{"formula": "B2 NiAl", "sg": "Pm-3m", "experimental value": "volume 11.96 Å³/atom (diffraction)", "xc": "PBE", "V/N [Å³/atom]": 12.1}
{"formula": "NbPtS2Se2", "sg": "C2/m", "case": "keeping the VPtS2Se2 lattice", "xc": "r2SCAN", "DOS within ~0.2 eV of EF [states/eV per atom]": 0.601}
{"formula": "WReS4", "sg": "P-6m2", "xc": "rev-vdW-DF2", "net magnetic moment μ [Bohr magnetons per atom]": 0.08}
{"formula": "PdMn", "sg": "P4/mmm", "xc": "PBEsol", "remark": "not the ground state", "net magnetic moment μ [Bohr magnetons per atom]": 2.20}
{"formula": "SrCaTiO4", "sg": "I4mm", "case": "-3% (001) biaxial strain, out-of-plane dimension fixed", "xc": "rigid-ion Morse (force field)", "E_strain [meV atom⁻¹]": 23.98, "average in-plane normal stress (+ tensile, − compressive) [GPa]": -10.67}
{"formula": "LaYO3", "sg": "P3m1", "case": "under an applied pressure of 5 GPa", "xc": "PBE0@PBE", "calculated Eg^dir [eV]": 6.962}
{"formula": "TiSnS4", "sg": "C2/m", "xc": "rev-vdW-DF2", "theoretical density [g/cm3]": 3.871, "mean nearest-neighbour distance [Å]": 2.478, "a-axis lattice constant [Å]": 12.88, "lattice parameter b [Å]": 3.544, "unit-cell edge length c [Å]": 6.282, "conventional unit cell angle β [degrees]": 118.1}
{"formula": "LaNbO4", "sg": "Cmmm", "experimental value": "LaNbO4 (monoclinic fergusonite, C2/c): band gap 4.35 eV (powder, UV-vis diffuse reflectance)", "xc": "PBE", "calculated band gap [eV]": 2.01}
{"formula": "AgCu5Sn2", "sg": "Pm", "case": "+2% isotropic strain within the (010) plane", "xc": "LDA", "DOS within ~0.2 eV of EF [states/eV per atom]": 0.281}
{"formula": "CdHgPCl", "sg": "Pmm2", "case": "-2.4% isotropic strain within the (010) plane", "xc": "PBE", "remark": "without LO-TO splitting", "highest-frequency Γ mode without LO–TO splitting [1/cm]": 361}
{"formula": "LiTi2S4", "sg": "Fd-3m", "xc": "PBEsol", "a-axis lattice constant [Å]": 10.02, "theoretical density [g/cm3]": 3.047, "mean nearest-neighbour distance [Å]": 2.339}
{"formula": "KLaPt2Sb2", "sg": "Pmm2", "case": "-0.5% biaxial strain in the (001) plane", "xc": "PET-OMat-S (machine-learned potential)", "V/N [Å³/atom]": 26.9}
{"formula": "Pt2Pd4GeSi2", "sg": "Amm2", "case": "+1.6% uniaxial strain along [001], other dimensions held", "xc": "r2SCAN", "DOS within ~0.2 eV of EF [states/eV per atom]": 0.201}
{"formula": "α-PbO", "sg": "P4/nmm", "xc": "LDA", "remark": "without LO-TO splitting", "highest-frequency Γ mode without LO–TO splitting [1/cm]": 425}
{"formula": "GeSi7", "sg": "P-43m", "xc": "MACE-MPA-0 (machine-learned potential)", "remark": "without LO-TO splitting", "highest-frequency Γ mode without LO–TO splitting [1/cm]": 411}
{"formula": "Sn3SSe5", "sg": "P3m1", "experimental value": "Sn3SSe5 (alloy, P-3m1): optical gap 1.41 eV (300 K, piezoreflectance)", "xc": "r2SCAN", "calculated Eg^dir [eV]": 1.088}
{"formula": "TaNbC2", "sg": "P-6m2", "case": "+1.5% biaxial strain in the (10-10) plane", "xc": "PET-OMat-S (machine-learned potential)", "E_strain [meV atom⁻¹]": 8.438, "average in-plane normal stress (+ tensile, − compressive) [GPa]": 7.732}
{"formula": "ScAl3N4", "sg": "Cm", "xc": "r2SCAN", "theoretical density [g/cm3]": 3.326, "mean nearest-neighbour distance [Å]": 1.909, "a-axis lattice constant [Å]": 11.57, "lattice parameter b [Å]": 3.205, "unit-cell edge length c [Å]": 5.598, "conventional unit cell angle β [degrees]": 118.9}
{"formula": "Ca3Gd2In2Sb6", "sg": "Pbam", "xc": "PBE+U", "a-axis lattice constant [Å]": 11.87, "lattice parameter b [Å]": 15.13, "unit-cell edge length c [Å]": 4.392}
{"formula": "TiNbCN", "sg": "P4/mmm", "xc": "rev-vdW-DF2", "DOS within ~0.2 eV of EF [states/eV per atom]": 0.391, "average band velocity magnitude at EF [10⁵ m/s]": 7.049}
{"formula": "PbSnO3", "sg": "Amm2", "experimental value": "PbSnO3 (Fd-3m): band gap 2.8 eV (powder, UV-vis diffuse reflectance)", "xc": "PBE", "calculated Eg^dir [eV]": 1.952}
{"formula": "In8P7As", "sg": "R3", "case": "uniaxial strain ∥ [0001]: -2.4%", "xc": "PBEsol", "E_strain [meV atom⁻¹]": 4.011, "uniaxial tensile stress (negative in compression) [GPa]": -2.159}
{"formula": "InGaO3", "sg": "R32", "experimental value": "InGaO3 (β-Ga2O3 type, C2/m): band gap 3.3 eV (approximate)", "xc": "PBE", "calculated band gap [eV]": 1.38}
{"formula": "AuSbTe2", "sg": "R3m", "xc": "PBE", "calculated band gap [eV]": 0.00}